Computed values

Compound  Symmetry  Case  observed  Theory  Volume [Å³/atom]
rhombohedral LiNO3  No. 167  -  -  rev-vdW-DF2  9.6
orthorhombic BeAgCsS2  No. 67  -  -  r²SCAN  24.4
LuCCl  C2/m  -  -  r2SCAN+rVV10  18.3
orthorhombic Ni4SmSi  No. 65  -  -  r²SCAN  13.6
orthorhombic NaSbF4  No. 35  -  NaSbF4 (P21/c): volume 15.83 Å³/atom (diffraction)  r²SCAN  17.0
tetragonal Co2La2GeSi  No. 129  no spin  -  r²SCAN  20.4
tetragonal Ru2ThAs2  No. 139  -  -  r²SCAN  18.1
tetragonal Ni2TbSi2  No. 139  -  volume 14.95 Å³/atom (diffraction)  r²SCAN  14.8
scheelite-type WBaO4  -  -  -  PBEsol  16.4
ScNiGe  Pnma  -  -  r²SCAN  15.4
rhombohedral SnAl2Be2O7  No. 155  -  -  r2SCAN+rVV10  12.3
α-LiNH2  -  -  volume 8.13 Å³/atom (diffraction)  r²SCAN  7.8
YPt2TlP2  P-3m1  -  -  r²SCAN  20.9
tetragonal ZrSbH  No. 129  -  -  r2SCAN+rVV10  15.7
tetragonal CdCs3Cl5  No. 140  -  -  r2SCAN+rVV10  34.4
LaRu2P2  I4/mmm  -  -  r²SCAN  17.8